{"compound": "wurtzite ZnS", "space_group": "#186", "system": "-1% [11-20] uniaxial strain", "method": "DFT (PBEsol)", "remark": "without LO-TO splitting", "top zone-centre optical mode [1/cm]": 338, "expt.": "unstrained ZnS (F-43m): highest zone-centre phonon = 277 cm⁻¹ (Raman scattering at room temperature)"}
{"compound": "Pt2GeSi", "space_group": "Pmn21", "system": "+3.6% shear strain between [001] and [100]", "method": "optB88-vdW", "electronic density of states near the Fermi level (within about 0.2 eV) [states/eV per atom]": 0.242}
{"compound": "MgCdSn2O6", "space_group": "R3", "method": "PET-MAD-S 1.6 (machine-learned potential)", "lowest ω_opt(Γ) (< 0 if imaginary) [1/cm]": 121.3}
{"compound": "trigonal AgAlS2", "space_group": "#156", "system": "-1% [1-100] uniaxial strain", "method": "DFT (r2SCAN)", "remark": "without LO-TO splitting", "top zone-centre optical mode [1/cm]": 448}
{"compound": "rhombohedral AgCrSeTe", "space_group": "#160", "method": "DFT (PBEsol)", "a [Å]": 3.820, "cell length c [Å]": 21.25, "calculated density [g/cm3]": 6.798, "mean nearest-neighbor separation [Å]": 2.614, "shortest Ag nearest-neighbour distance [Å]": 2.652, "maximum first-shell bond length around silver [Å]": 2.948}
{"compound": "tetragonal CePdGa6", "space_group": "#123", "system": "(100) plane strained biaxially by -2%", "method": "DFT (r2SCAN)", "E_strained − E_unstrained [meV atom⁻¹]": 7.210, "average in-plane normal stress (+ tensile, − compressive) [GPa]": -3.082}
{"compound": "Ge2SeTe", "system": "sheet", "method": "PBE0@PBE", "calculated smallest direct gap [eV]": 1.712}
{"compound": "TiTaO4", "space_group": "P-4m2", "method": "DFT (PBE)", "formation energy from the elements [eV/atom]": -2.7}
{"compound": "HfTaGe2Si2", "space_group": "C2", "method": "DFT (PBEsol)", "electronic density of states near the Fermi level (within about 0.2 eV) [states/eV per atom]": 0.282}
{"compound": "wurtzite CdS", "space_group": "#186", "method": "rVV10", "calculated smallest direct gap [eV]": 0.831, "expt.": "band gap = 2.42 eV"}
{"compound": "monoclinic ordered Ga0.75Al0.25N", "space_group": "#6", "method": "DFT (r2SCAN)", "hole effective mass mh* harmonically averaged over directions [mₑ]": 0.521}
{"compound": "trigonal Cr5Te8", "space_group": "#164", "system": "(0001) plane strained biaxially by +1%", "method": "DFT (PBE)", "a [Å]": 7.971, "cell length c [Å]": 6.107, "calculated density [g/cm3]": 6.330, "mean nearest-neighbor separation [Å]": 2.744, "shortest Cr nearest-neighbour distance [Å]": 2.727, "maximum first-shell bond length around chromium [Å]": 3.053}
{"compound": "SnO2", "space_group": "P3221", "method": "DFT (PBEsol)", "lowest ω_opt(Γ) (< 0 if imaginary) [1/cm]": 96.19, "average ε∞": 3.965, "orientationally averaged refractive index in the long-wavelength limit": 1.991, "expt.": "SnO2 (P42/mnm): electronic permittivity = 4.05 (average over crystal directions); SnO2 (tetragonal, P42/mnm): refractive index = 1.997 (293 K)"}
{"compound": "defect chalcopyrite ZnGa2Se4", "space_group": "#82", "system": "biaxially strained by +3% in the (001) plane, cell otherwise fixed", "method": "DFT (LDA)", "me* [mₑ]": 0.12}
{"compound": "LuNi6Zn6", "space_group": "P6/mmm", "method": "DFT (PBE)", "formation energy from the elements [eV/atom]": -0.3}
{"compound": "tetragonal CdBi2", "space_group": "#98", "method": "PET-MAD-S 1.6 (machine-learned potential)", "GH [GPa]": 10.79, "VRH Young's modulus [GPa]": 28.51, "c11 [GPa]": 30.57, "c12 [GPa]": 23.15, "c13 [GPa]": 22.55, "c33 [GPa]": 45.91}